* LiGa$_{3}$O$_{2}$F$_{6}$ (space group P$\bar{3}$m1): DFT-r2SCAN (remark: without LO-TO splitting) highest optical phonon frequency at Γ 644 1/cm
* NaCaTi2VSiO10 (space group C2): DFT-r2SCAN (remark: without LO-TO splitting) highest optical phonon frequency at Γ 969 1/cm
* double perovskite Ca$_{2}$MgWO$_{6}$: DFT-r2SCAN (remark: without LO-TO splitting) highest optical phonon frequency at Γ 832 1/cm; vs experimental value: highest zone-centre phonon = 836 cm⁻¹ (powder, Raman)
* CsTl(NO$_{3}$)$_{2}$ (space group R3m): DFT-r2SCAN (remark: without LO-TO splitting) highest optical phonon frequency at Γ 1377 1/cm
* NaMgPO$_{4}$ (space group P2$_{1}$): r²SCAN+rVV10 (remark: without LO-TO splitting) highest optical phonon frequency at Γ 1147 1/cm
* SbTeI (space group C2/m): r²SCAN+rVV10 (remark: without LO-TO splitting) highest optical phonon frequency at Γ 178 1/cm
* ThAg2As2 (space group P-3m1): DFT-r2SCAN (remark: without LO-TO splitting) highest optical phonon frequency at Γ 184 1/cm
* La$_{2}$HgO$_{2}$Se$_{2}$ (space group P4$_{2}$/nmc): DFT-r2SCAN (remark: without LO-TO splitting) highest optical phonon frequency at Γ 530 1/cm
* AgSb$_{2}$Se$_{3}$Cl (space group P2$_{1}$/m): r²SCAN+rVV10 (remark: without LO-TO splitting) highest optical phonon frequency at Γ 208 1/cm
* TaO$_{2}$I (space group Cmcm): r²SCAN+rVV10 (remark: without LO-TO splitting) highest optical phonon frequency at Γ 650 1/cm
* NaIOF$_{2}$ (space group Cmc2$_{1}$): DFT-r2SCAN (remark: without LO-TO splitting) highest optical phonon frequency at Γ 715 1/cm
* Ga$_{4}$SiS$_{4}$ (space group Pa$\bar{3}$): r²SCAN+rVV10 (remark: without LO-TO splitting) highest optical phonon frequency at Γ 391 1/cm